{"compound": "N8Si3Zr3", "space_group": "No. 146", "method": "PBE", "atomic volume [Å3/atom]": 12.0}
{"compound": "gamma-CuTi", "space_group": "No. 129", "system": "under biaxial strain of +0.5% in the (100) plane", "method": "WC", "remark": "doubtful: it includes the strain energy of another functional's geometry", "E(ε) − E(0) [meV/atom]": 0.450}
{"compound": "La2ScAlO6", "space_group": "I4/m", "system": "+3% biaxial strain in the (001) plane", "method": "r2SCAN", "strain component in the direction normal to (001) [%]": -1.775}
{"compound": "Al2In5N7", "space_group": "No. 5", "system": "under biaxial strain of -1.6% in the (001) plane", "method": "PBEsol", "hole eff. mass (directional harmonic avg.) [m₀]": 0.214, "E(ε) − E(0) [meV/atom]": 5.196, "direction-averaged in-plane stress σ_ip (positive for tension) [GPa]": -3.689}
{"compound": "cubic Rb2SiF6", "space_group": "Fm-3m", "system": "-0.5% uniaxial strain along [001]", "method": "PBEsol", "remark": "doubtful", "hole eff. mass (directional harmonic avg.) [m₀]": 8.015}
{"compound": "TlIn3P4", "space_group": "P3m1", "method": "PBEsol", "atomic volume [Å3/atom]": 25.8}
{"compound": "B2 AlNi", "space_group": "No. 221", "system": "at the lattice parameters of IrAl", "method": "TPSS", "DOS within ~0.2 eV of E_F [states/eV per atom]": 0.455, "average Fermi velocity [10⁵ m/s]": 7.059, "largest on-site spin moment [μB]": 0.000}
{"compound": "HfSe2", "system": "2D sheet, biaxial in-plane strain ε = +2%", "method": "PBEsol", "E(ε) − E(0) [meV/atom]": 8.062, "mean in-plane 2D stress (positive = tensile) [N/m]": 1.600}
{"compound": "Ge3Si3N8", "space_group": "R-3m", "method": "revPBE", "electron effective mass m* [m₀]": 0.36}
{"compound": "C2GaNb", "space_group": "No. 186", "method": "PBEsol", "atomic volume [Å3/atom]": 13.3}
{"compound": "C2SiZr", "space_group": "No. 156", "system": "P3m1 ordering, 38% unlike pairs", "method": "PBEsol", "maximum zone-centre vibrational frequency of the computational cell [cm^-1]": 836.8, "configurational energy (P63mc ordering taken as zero) [meV/atom]": -38.93}
{"compound": "KNi2Se2", "space_group": "No. 139", "system": "under biaxial strain of +2% in the (001) plane", "experiment": "unstrained KNi2Se2 (I4/mmm): volume 20.49 Å³/atom (diffraction)", "method": "r2SCAN", "atomic volume [Å3/atom]": 20.2}
{"compound": "TaVSe2", "space_group": "R-3m", "method": "PBEsol", "remark": "doubtful", "atomic volume [Å3/atom]": 16.1}
{"compound": "CoGe2Ni3Si2", "space_group": "No. 6", "system": "+4.5% shear, axes [001] and [010]", "method": "PBEsol", "calculated band gap [eV]": 0.00}
{"compound": "Cs2F6FeRb", "space_group": "No. 225", "method": "r2SCAN", "magnetization M [Bohr magnetons per atom]": 0.50}
{"compound": "ordered Hf0.5Zr0.5Ge0.5Si0.5S4", "space_group": "No. 82", "method": "MACE-MPA-0 (machine-learned potential)", "remark": "without LO-TO splitting", "top zone-centre optical mode [cm^-1]": 390}
{"compound": "Ag3Au", "space_group": "No. 65", "system": "+1.5% [001] uniaxial strain", "method": "EAM (force field)", "E(ε) − E(0) [meV/atom]": 1.097, "uniaxial tensile stress (negative in compression) [GPa]": 1.331}
{"compound": "ordered Cd0.4Zn0.6Se", "space_group": "No. 160", "system": "at the lattice parameters of Cd2Zn3S5", "method": "LDA", "calculated direct band gap [eV]": 1.000}
{"compound": "ordered Sn0.25Si0.5Ge0.25O2", "space_group": "No. 2", "method": "PBE0", "calculated band gap [eV]": 5.27}
{"compound": "rock-salt OZn", "experiment": "OZn (P63mc): transverse speed of sound 2.945 km/s (single crystal, thickness shear mode), Debye temperature 415 K", "method": "PBEsol+D3", "transverse wave speed c_T in a polycrystalline solid [km/s]": 3.527, "Θ_D (elastic) [K]": 555.1}
{"compound": "CoMnNi3Pt3", "space_group": "No. 115", "method": "revPBE", "calculated band gap [eV]": 0.00}
{"compound": "Nb", "space_group": "No. 229", "experiment": "C44 28.4 GPa (single crystal, 298 K), Poisson's ratio 0.38 (annealed), longitudinal speed of sound 5068 m/s (293 K), transverse speed of sound 2100 m/s (bcc), Debye temperature 275 K (low-temperature value)", "method": "r2SCAN", "elastic stiffness constant C44 [GPa]": 10.06, "VRH Poisson's ratio": 0.444, "aggregate compressional wave velocity V_P [km/s]": 4.931, "transverse wave speed c_T in a polycrystalline solid [km/s]": 1.571, "Θ_D (elastic) [K]": 202.2}
{"compound": "ordered Ge0.25Si0.75", "space_group": "No. 156", "method": "PBEsol", "elastic stiffness constant C33 [GPa]": 200.9, "elastic stiffness constant C44 [GPa]": 46.13}
{"compound": "CuBiSCl2", "space_group": "Cmcm", "experiment": "band gap 1.44 eV (polycrystal, optical transmission)", "method": "HSE06", "calculated direct band gap [eV]": 1.619}